Simulation summary

Calculations on the neutral point defect Vac$_{\mathrm{Bi}}$ (site 1 of 3) in Bi$_2$S$_3$ (No. 2) (30 atoms per supercell) with hybrid DFT (HSE06) yield a calculated max. energy gap near E$_F$ of 1.233 eV and a calculated highest occupied to lowest unoccupied eigenvalue gap of 0.000 eV. Experiment gives undoped Bi2S3 (phase not stated) a band gap of 1.3 eV (direct, approximate).
With DFT (r2SCAN), we obtain for the point defect Sr$_{\mathrm{Ca}}$ (site 1 of 3) in breyite (CaSiO$_3$) (site fraction 1/6) a calculated max. energy gap near E$_F$ of 5.357 eV and a calculated highest occupied to lowest unoccupied eigenvalue gap of 5.357 eV.
With DFT (r2SCAN), we obtain for Cr substituting for B in zinc-blende BP (F-43m) (1 in 27) a calculated max. energy gap near E$_F$ of 0.705 eV and a calculated highest occupied to lowest unoccupied eigenvalue gap of 0.000 eV. As measured, undoped BP (adamantine, F-43m) has a band gap of 2.0 eV (300 K).
With hybrid DFT (HSE06), we obtain for I substituting for Te (3-fold site) in Cs2BaCd2Te4 (P-1) (1 in 12) a calculated max. energy gap near E$_F$ of 1.975 eV and a calculated highest occupied to lowest unoccupied eigenvalue gap of 0.000 eV.
Calculations on the neutral point defect Vac$_{\mathrm{Mg}}$ (6-fold site) in Mg$_4$TiSiO$_8$ (No. 12) (28 atoms per supercell) with DFT-PBEsol yield a calculated max. energy gap near E$_F$ of 2.115 eV and a calculated highest occupied to lowest unoccupied eigenvalue gap of 0.000 eV.
Calculations on the point defect As$_{\mathrm{N}}$ (site 1 of 3) in N$_5$S$_5$Cl (No. 15) (site fraction 1/20) with DFT (LDA) yield a calculated max. energy gap near E$_F$ of 1.316 eV and a calculated highest occupied to lowest unoccupied eigenvalue gap of 1.316 eV.
Calculations on K$_3$BiAs$_6$Se$_{12}$ (No. 147) with HISS yield a calculated max. energy gap near E$_F$ of 2.445 eV and a calculated highest occupied to lowest unoccupied eigenvalue gap of 2.445 eV.
Calculations on the point defect Sn$_{\mathrm{Ca}}$ in scheelite-type CaMoO$_4$ (site fraction 1/4) with DFT-PBEsol yield a calculated max. energy gap near E$_F$ of 2.085 eV and a calculated highest occupied to lowest unoccupied eigenvalue gap of 2.085 eV. Experimentally, undoped CaMoO4 (tetragonal scheelite, I41/a) has a band gap of 4.5 eV (single crystal, optical absorption).
Calculations on a neutral Cd vacancy in CdHgSe2 (I-42d) (32-atom cell) with MS1 yield a calculated max. energy gap near E$_F$ of 0.333 eV and a calculated highest occupied to lowest unoccupied eigenvalue gap of 0.000 eV.
Calculations on the point defect S$_{\mathrm{O}}$ (site 3 of 4) in K$_6$CuSi$_2$O$_8$ (No. 2) (doped with 12.5% sulfur) with hybrid DFT (HSE06) yield a calculated max. energy gap near E$_F$ of 2.926 eV, a calculated highest occupied to lowest unoccupied eigenvalue gap of 2.926 eV, a total magnetization of the cell of 1 μ_B and a maximum local spin moment of 0.634 μ_B.
With DD-PBE0, we obtain for the point defect Te$_{\mathrm{S}}$ (site 2 of 8) in Ag$_2$CdZn$_3$Ga$_2$S$_8$ (No. 1) (site fraction 1/16) a calculated max. energy gap near E$_F$ of 2.514 eV and a calculated highest occupied to lowest unoccupied eigenvalue gap of 2.514 eV.
With rVV10, we obtain for the neutral point defect Se$_{\mathrm{S}}$ (site 2 of 2) in ordered WS$_{0.5}$Se$_{1.5}$ (No. 156) (48 atoms per supercell) a calculated max. energy gap near E$_F$ of 0.708 eV and a calculated highest occupied to lowest unoccupied eigenvalue gap of 0.708 eV.
With PBEsol+D3(BJ), we obtain for the neutral point defect Li$_{\mathrm{i}}$ in GaBP$_2$ (No. 6) (24 atoms per supercell) a calculated max. energy gap near E$_F$ of 0.496 eV and a calculated highest occupied to lowest unoccupied eigenvalue gap of 0.000 eV.
Calculations on Se substituting for O (next to 2 Ba and 4 Sr) in BaSr4O5 (C2/m) (10% Se) with hybrid DFT (HSE06) yield a calculated max. energy gap near E$_F$ of 4.021 eV and a calculated highest occupied to lowest unoccupied eigenvalue gap of 4.021 eV.
With DD-PBE0, we obtain for corundum-type Ga$_2$O$_3$ a calculated max. energy gap near E$_F$ of 5.330 eV and a calculated highest occupied to lowest unoccupied eigenvalue gap of 5.330 eV. As measured, Ga2O3 (R-3c) has a band gap of 5.1 eV (α, corundum).
With HISS, we obtain for a freestanding sheet of In$_3$GaSe$_3$S a calculated max. energy gap near E$_F$ of 2.730 eV and a calculated highest occupied to lowest unoccupied eigenvalue gap of 2.730 eV.
Calculations on a neutral O vacancy (site 3 of 4) in MgZn2O3 (P-3m1) (48-atom cell) with DFT-PBEsol yield a calculated max. energy gap near E$_F$ of 0.443 eV and a calculated highest occupied to lowest unoccupied eigenvalue gap of 0.443 eV. As measured, MgZn2O3 (alloy, P63mc) has a band gap of 3.99 eV (film, optical transmission).
With HSEsol, we obtain for Y substituting for Sc (site 3 of 3) in Sc3InN4 (Cmmm) (1 in 12) a calculated max. energy gap near E$_F$ of 1.738 eV and a calculated highest occupied to lowest unoccupied eigenvalue gap of 1.738 eV.
With hybrid DFT (HSE06), we obtain for the point defect Ru$_{\mathrm{Mg}}$ in cubic Mg$_3$N$_2$ (site fraction 1/24) a calculated max. energy gap near E$_F$ of 1.185 eV and a calculated highest occupied to lowest unoccupied eigenvalue gap of 1.185 eV. In experiments on undoped Mg3N2 (anti-bixbyite, Ia-3), the band gap is 2.8 eV.
Calculations on the point defect S$_{\mathrm{O}}$ (site 6 of 6) in Lu$_4$Hf$_3$O$_{12}$ (No. 2) (site fraction 1/24) with r2SCAN0 yield a calculated max. energy gap near E$_F$ of 6.096 eV and a calculated highest occupied to lowest unoccupied eigenvalue gap of 6.096 eV.
Calculations on Rb$_4$CuSi$_2$O$_7$ (No. 2) with DD-RSH-CAM yield a calculated max. energy gap near E$_F$ of 6.827 eV, a calculated highest occupied to lowest unoccupied eigenvalue gap of 6.827 eV and a maximum local spin moment of 0.837 μ_B.
Calculations on Ge2OF4 (Cc) with DFT (LDA) yield a calculated max. energy gap near E$_F$ of 3.627 eV and a calculated highest occupied to lowest unoccupied eigenvalue gap of 3.627 eV.
Calculations on Sb substituting for Te (next to 3 Pb and 3 Sn) in MgPb3Sn2Te6 (P-1) (1 in 18) with DFT (LDA) yield a calculated max. energy gap near E$_F$ of 0.413 eV and a calculated highest occupied to lowest unoccupied eigenvalue gap of 0.000 eV.
With hybrid DFT (HSE06), we obtain for the point defect As$_{\mathrm{Se}}$ in Ag$_2$CdSiS$_2$Se$_2$ (No. 5) (site fraction 1/8) a calculated max. energy gap near E$_F$ of 1.107 eV and a calculated highest occupied to lowest unoccupied eigenvalue gap of 0.000 eV.